{"formula": "Cu₄CdAl", "sg": "C2/m, No. 12", "xc": "PET-OMAD-S (machine-learned potential)", "remark": "without LO-TO splitting", "maximum zone-center phonon frequency (no LO-TO splitting) [1/cm]": 293}
{"formula": "SnPt₂SSe₅", "sg": "P3m1, No. 156", "case": "-2.4% biaxial strain in the (0001) plane", "xc": "r2SCAN+D3(BJ)", "elastic strain energy [meV per atom]": 13.99, "mean in-plane stress σ_∥ (positive = tensile) [GPa]": -4.234}
{"formula": "Hf₂TaS₅Te", "sg": "P3m1, No. 156", "case": "+1.6% biaxial strain in the (0001) plane, other dimensions held", "xc": "HSE06+D3(BJ)", "near-Fermi-level density of states (DOS, window half-width ≈ 0.2 eV) [states/eV per atom]": 0.281}
{"formula": "ordered In₀.₆₂₅Ga₀.₃₇₅S", "sg": "P3m1, No. 156", "xc": "r2SCAN+D3(BJ)", "crystal density [g/cc]": 4.402, "mean nearest-neighbour distance [Å]": 2.452, "unit-cell parameter a [Å]": 3.754, "c-axis length [Å]": 32.14, "avg. NN distance at the S site (3 neighbors) [Å]": 2.452}
{"formula": "TaCu₃", "sg": "P6₃/mmc, No. 194", "xc": "vdW-DF-cx", "cell volume per atom [Å³/atom]": 13.1}
{"formula": "FeMnCo₂Ni₈", "sg": "P3̄1m, No. 162", "xc": "r2SCAN-L", "near-Fermi-level density of states (DOS, window half-width ≈ 0.4 eV) [states/eV per atom]": 1.042, "spin polarization P close to the Fermi level [%]": -57.53, "maximum site-projected spin moment [μ_B]": 3.221}
{"formula": "AuNiS₂", "sg": "C2/c, No. 15", "xc": "GGA-PBEsol", "cell volume per atom [Å³/atom]": 16.6}
{"formula": "C3H12AlN", "sg": "R3m", "xc": "HSE06+D3", "cell volume per atom [Å³/atom]": 9.4}
{"formula": "TaRu", "sg": "P4/mmm", "case": "+0.75% uniaxial strain along [001]", "xc": "r²SCAN", "cell volume per atom [Å³/atom]": 15.8, "measured": "unstrained TaRu (P4/mmm): volume 15.79 Å³/atom (diffraction)"}
{"formula": "SrCoCuGe₂", "sg": "I4̄m2, No. 119", "xc": "GGA-PBEsol", "net spin moment [μB/atom]": 0.11}
{"formula": "Rb3Cs3Cd6AsP5", "sg": "P31m", "xc": "HSE", "formation enthalpy [eV/atom]": -0.39}
{"formula": "Cd₃Mg₃S₂Se₄", "sg": "P3m1, No. 156", "xc": "r²SCAN", "theoretical bandgap [eV]": 1.79}
{"formula": "YRh6Ge4", "sg": "P-6m2", "xc": "TPSS", "near-Fermi-level density of states (DOS, window half-width ≈ 0.4 eV) [states/eV per atom]": 0.429}
{"formula": "CsFeO₂", "sg": "Fd3̄m, No. 227", "xc": "MACE-MPA-0 (machine-learned potential)", "remark": "not the ground state", "cell volume per atom [Å³/atom]": 21.2}
{"formula": "CoNiPd₂", "sg": "P6̄m2, No. 187", "xc": "HSE", "theoretical bandgap [eV]": 0.00}
{"formula": "InAu₂Sb", "sg": "P4/mmm, No. 123", "xc": "HSE", "near-Fermi-level density of states (DOS, window half-width ≈ 0.2 eV) [states/eV per atom]": 0.329, "mean magnitude of the group velocity on the Fermi surface [10⁵ m/s]": 12.14}